Calculations on K2Na2OSe in P4mm with r2SCAN meta-GGA yield an average volume per atom of 22.4 Å³/atom. With GGA-PBEsol, we obtain for Ca2ZrFeO6 in Fm-3m a density of electronic states g(E) within roughly 0.2 eV on either side of the Fermi level of 0.330 states/eV per atom, an electron spin polarization in an energy window around EF of -100 % and a largest atomic spin magnetic moment of 1.607 μ_B. With r2SCAN-L, we obtain for Mg3PtZn3Ge2 in P-62m a ΔHf of -0.30 eV/atom. Calculations on TlSe-type InGaTe2 in I4/mcm (+2% biaxial strain in the (110) plane) with PET-MAD-S 1.6 (machine-learned potential) yield an average volume per atom of 31.6 Å³/atom. Calculations on BaMgBiBr in R-3m with GGA-PBEsol yield a ΔHf of -1.28 eV/atom. Calculations on Co2PdNi3As3 in Amm2 with r2SCAN meta-GGA yield a mass density of 9.247 g/cc, a mean nearest-neighbour distance of 2.311 angstrom, an a of 3.450 angstrom, a lattice parameter b of 10.75 angstrom, a length of lattice vector c of 6.053 angstrom and a mean separation ⟨d⟩ between cobalt and its 11 closest neighbors of 2.631 angstrom. Calculations on Y6WO12 in R-3 (+1.5% biaxial strain in the (11-20) plane) with PET-MAD-S 1.6 (machine-learned potential) yield a strain energy per atom of 4.579 meV/atom and a mean in-plane stress σ∥ (positive = tensile) of 3.566 GPa. Calculations on Pb2CuO2F2 in I4/mmm with HSE06 hybrid DFT (remark: without LO-TO splitting) yield a maximum zone-center phonon frequency (no LO-TO splitting) of 592 1/cm. With GGA-PBEsol, we obtain for silver indium telluride (AgInTe2) in R3m a longitudinal sound velocity vl (polycrystalline) of 3.077 km/s, a S-wave velocity of the polycrystalline material of 1.327 km/s and a θD from the mean sound velocity of 139.0 K. In experiments on AgInTe2 (I-42d), the Debye temperature is 156 K (calorimetric, low-temperature heat capacity). In experiments on AgInTe2 (diamond-like, I-42d), the longitudinal speed of sound is 3.159 km/s (ceramic, ultrasonic resonance interference) and the transverse speed of sound is 1.516 km/s (ceramic, ultrasonic resonance interference). With r2SCAN meta-GGA, we obtain for CuAsS in P-3m1 (-2.4% biaxial strain in the (10-10) plane, other dimensions held) a density of electronic states g(E) within roughly 0.2 eV on either side of the Fermi level of 0.246 states/eV per atom, a strain energy per atom of 13.08 meV/atom and a mean in-plane stress σ∥ (positive = tensile) of -4.857 GPa. Calculations on Mo2ZrS3Te3 in P3m1 (on the lattice of Hf2ZrS3Te3) with v2-sregTM yield a net magnetization of 0.24 μB/atom. Calculations on ZnCdSi2As4 in I-4 with GGA-PBEsol yield a ΔHf of -0.12 eV/atom.